Computed values

With r2SCAN+D4, we obtain for the (110) surface of stishovite (SiO2) (P42/mnm) (11.9 Å film) an electron affinity of 3.54 eV. As measured, SiO2 (amorphous) has an electron affinity of 0.9 eV (300 K, approximate).
With HSE03, we obtain for the point defect Se_S (next to 1 Pt and 2 Sn) in a sheet of SnPt2S6 (1 in 18) (remark: doubtful) an electron affinity of 4.44 eV.
Calculations on a 2D slab of germanium phosphide with DFT-PBE yield an electron affinity of 4.05 eV.
With DFT-PBE, we obtain for the (010) surface of CdHgZnTe3 (Imm2) (6.9 Å film) an electron affinity of 3.95 eV.
Calculations on a 2D slab of beta-gallium selenide (2 layers) with DFT-HSE06 yield an electron affinity of 3.55 eV. When GaSe (phase not stated) is measured, the electron affinity is 3.35 eV.
With DFT (LDA), we obtain for monoclinic Al2GeSiO7(010) surface (Cm) (11.8 Å film) an electron affinity of 4.48 eV.
With PBE0@PBE, we obtain for monoclinic Na4ZrCO6(100) surface (C2) (4.7 Å film) an electron affinity of 1.15 eV.
With DFT-r2SCAN, we obtain for a sheet of 2H-MoTe2 (P63/mmc) (1 layer) an electron affinity of 3.78 eV. Experimentally, MoTe2 (P63/mmc) has an electron affinity of 4.14 eV (film, 5.6 nm, UPS valence edge combined with the Tauc gap).
Calculations on a sheet of Ge2SSe (P21/m) (1 layer) with HSE06@PBE yield an electron affinity of 3.08 eV.
With LDA+SOC, we obtain for a 2D slab of CdI2-type magnesium iodide (2 layers) an electron affinity of 3.11 eV.
With PBE+D3(BJ), we obtain for a 2D slab of monoclinic Bi2InSbTe6 (Pm) (1 layer) (remark: doubtful) an electron affinity of 4.73 eV.
With MS2, we obtain for a sheet of 3R-MoSSe (R3m) (2 layers) (remark: doubtful) an electron affinity of 3.75 eV.
Calculations on a 2D slab of monoclinic SnGeBi4Te8 (C2/m) (1 layer) with rev-vdW-DF2 yield an electron affinity of 4.46 eV.
Calculations on rhombohedral ordered Si0.5Ge0.25Sn0.25(11-20) surface (R3m) (6.2 Å film, hydrogen-capped) with DFT-PBE yield an electron affinity of 3.36 eV.
With HSE06@PBE, we obtain for fergusonite yttrium niobate(010) surface (16.4 Å film) an electron affinity of 2.89 eV.
With rev-vdW-DF2, we obtain for a 2D slab of trigonal MoSeTe (P3m1) (2 layers) an electron affinity of 3.77 eV.
Calculations on a 2D slab of Bi6Te6Se2S with DFT-PBE yield an electron affinity of 4.48 eV.
Calculations on the (11-20) surface of CuPt-ordered InGaP2 (R3m) (6.0 Å film) with DFT-PBEsol yield an electron affinity of 4.86 eV.
Calculations on rhombohedral CdHgSSe(11-20) surface (R3m) (8.5 Å film) with DFT-PBEsol yield an electron affinity of 4.63 eV.
With DFT (LDA), we obtain for a 2D slab of herzenbergite (tin monosulfide) (2 layers) an electron affinity of 3.56 eV. Experiment gives SnS (Pnma) an electron affinity of 3.65 eV (single crystal, 300 K, XPS and IPES).
With optB88-vdW, we obtain for a sheet of Bi2Se3 an electron affinity of 5.23 eV.
With PBE+D3(BJ), we obtain for a 2D slab of orthorhombic GeAsSe (Pnna) (3 layers) an electron affinity of 3.96 eV.
Calculations on a sheet of WMoO6 (Pmn21) (2 layers) with r2SCAN+rVV10 yield an electron affinity of 7.56 eV.
With LAK, we obtain for the (11-20) surface of wurtzite BP (P63mc) (14.4 Å film) an electron affinity of 4.35 eV.